First-principles data

[r2SCAN] Al: volume = 15.9 Å³ per atom [experiment: volume 16.60 Å³/atom (diffraction)]
[PBE] barium scandium niobium oxide Ba2ScNbO6 (P4/mmm): volume = 14.4 Å³ per atom
[r2SCAN+rVV10] barium zirconium manganese oxide Ba2ZrMnO6 (P4/mmm) (remark: not the ground state): volume = 13.2 Å³ per atom
[PBE] Fe3O2F4 (Pmn21) (remark: not the ground state): volume = 11.9 Å³ per atom
[PBEsol] Sc5AlN6 (C2/m), +2.25% uniaxial strain along [100]: volume = 10.9 Å³ per atom
[PET-OMAD-S+D3(BJ) (machine-learned potential)] scandium gallium aluminum nitride ScGa2AlN4 (Pm): volume = 11.6 Å³ per atom
[MACE-MPA-0 (machine-learned potential)] barium zirconium ruthenium oxide Ba2ZrRuO6 (C2/m): volume = 14.7 Å³ per atom
[r2SCAN] In2AsSb (P-4m2), biaxially strained by -1.5% in the (100) plane: volume = 31.2 Å³ per atom
[LDA] 2H-CuGaO2: volume = 10.6 Å³ per atom [experiment: CuGaO2 (R-3m): volume 11.32 Å³/atom (diffraction)]
[rev-vdW-DF2] GeSnSTe (Amm2): volume = 25.9 Å³ per atom
[WC] Ru2PtAgAl intermetallic (I4mm), uniaxial [110] strain of +1.5%: volume = 14.6 Å³ per atom
[PBEsol] scandium bismuth aluminum oxide ScBi2AlO6 (R3): volume = 14.4 Å³ per atom
[PBE] Ga2AsBi (P3m1), uniaxial [1-100] strain of +1%: volume = 28.6 Å³ per atom
[PET-OMat-S (machine-learned potential)] tantalum niobium oxide TaNbO5 (P21/m): volume = 14.4 Å³ per atom
[PBEsol] L12 TaCo3, biaxially strained by +3% in the (111) plane: volume = 12.0 Å³ per atom [experiment: unstrained TaCo3 (Pm-3m): volume 12.36 Å³/atom (diffraction)]
[PBE+rVV10L] In3AsSb2 (Imm2): volume = 33.5 Å³ per atom
[PBE] zirconium titanium germanide ZrTi9Ge6 (Amm2): volume = 16.6 Å³ per atom
[PBEsol] Pd2GeSi (P21), -0.8% biaxial strain in the (001) plane: volume = 14.9 Å³ per atom
[CHGNet 0.3.0 (machine-learned potential)] NaCl-type KBr: volume = 38.0 Å³ per atom [experiment: volume 35.69 Å³/atom (diffraction)]
[MACE-MPA-0 (machine-learned potential)] ZnZr2 intermetallic (I4/mmm): volume = 20.4 Å³ per atom
[RPBE] CuAl3 intermetallic (C2/m), uniaxial [100] strain of +2.4%: volume = 15.4 Å³ per atom
[EAM (force field)] NiWMoAl intermetallic (F-43m): volume = 15.5 Å³ per atom
[EAM (force field)] PdCo3 intermetallic (Fm-3m): volume = 12.1 Å³ per atom
[PBEsol] 4H-ZnS (P63mc), -2.25% biaxial strain in the (0001) plane: volume = 18.7 Å³ per atom [experiment: unstrained ZnS (4-layer polytype, P63mc): volume 19.81 Å³/atom (diffraction)]